formula & space group & case & method & remark & result & experimental value \\
\hline
Ca3SiO & #74 & +1% uniaxial strain parallel to [100] & hybrid DFT (HSE06) & - & cell volume per atom 21.1 Å3/atom & unstrained Ca3SiO (Pnma): volume = 20.98 Å³/atom (diffraction) \\
FeIr3Ni2 & #65 & in the unit cell of FeCo3Ni2 & DFT (r2SCAN) & - & D(E) averaged from about 0.2 eV below to about 0.2 eV above EF 0.972 states/eV per atom; spin polarization near the Fermi level 11.36 %; shear modulus (VRH average) 214.4 GPa; VRH-averaged elastic modulus E 566.5 GPa; maximum site-projected spin moment 2.500 μ_B; isotropic Poisson ratio (VRH) 0.321 & - \\
KNbSe3 & #221 & - & vdW-DF3-opt2 & - & D(E) averaged from about 0.2 eV below to about 0.2 eV above EF 0.498 states/eV per atom & - \\
LaOs2Ga2C & #123 & - & DFT (LDA) & - & D(E) averaged from about 0.2 eV below to about 0.2 eV above EF 0.506 states/eV per atom; shear modulus (VRH average) 117.5 GPa; VRH-averaged elastic modulus E 293.5 GPa; C11 420.5 GPa; C12 153.7 GPa; C13 87.99 GPa & - \\
TaAg & #221 & in the unit cell of TaRu & SCAN & - & D(E) averaged from about 0.2 eV below to about 0.2 eV above EF 0.477 states/eV per atom; avg. Fermi velocity vF 3.679 10⁵ m/s & - \\
BaSCl & #12 & - & r2SCAN+rVV10 & - & computed minimum direct band gap 2.688 eV & - \\
Sr3Zn & #123 & under biaxial strain of +2% in the (001) plane & DFT (r2SCAN) & - & D(E) averaged from about 0.2 eV below to about 0.2 eV above EF 0.967 states/eV per atom; avg. Fermi velocity vF 3.461 10⁵ m/s; E_strain 2.679 meV atom⁻¹; avg. in-plane stress (+ = tension) 0.546 GPa & - \\
HgZn2Te3 & #8 & ordered, space group Cm & Stillinger-Weber (force field) & - & bulk modulus 52 GPa & - \\
chalcopyrite CuGaTe2 & I-42d & - & MS0 & - & cell volume per atom 26.8 Å3/atom & - \\
In4SeS2 & #166 & - & rVV10 & doubtful & D(E) averaged from about 0.2 eV below to about 0.2 eV above EF 0.416 states/eV per atom & - \\
Pb3Zn3S2Se4 & #164 & - & DFT (PBEsol) & - & cell volume per atom 22.2 Å3/atom & - \\
TaPd7 & #139 & under biaxial strain of +3% in the (110) plane & DFT (r2SCAN) & - & cell volume per atom 15.7 Å3/atom & - \\
Co3P & I-4 & on the lattice of Mn3P & hybrid DFT (HSE06) & - & D(E) averaged from about 0.4 eV below to about 0.4 eV above EF 0.223 states/eV per atom; spin polarization near the Fermi level -6.58 %; maximum site-projected spin moment 1.956 μ_B & - \\
SnO2 & P-3m1 & - & PBEsol+D3(BJ) & doubtful: it includes the strain energy of another functional's geometry & formation energy per atom -1.65 eV per atom & SnO2 (P42/mnm): formation enthalpy = -577.6 kJ/mol (298 K) \\
Fe7Ni3 & #12 & - & MACE-MPA-0 (machine-learned potential) & - & formation energy per atom 0.03 eV per atom & - \\
Hf2FeSi & #63 & - & r2SCAN+rVV10 & - & total magnetic moment per atom 0.17 μB/atom & - \\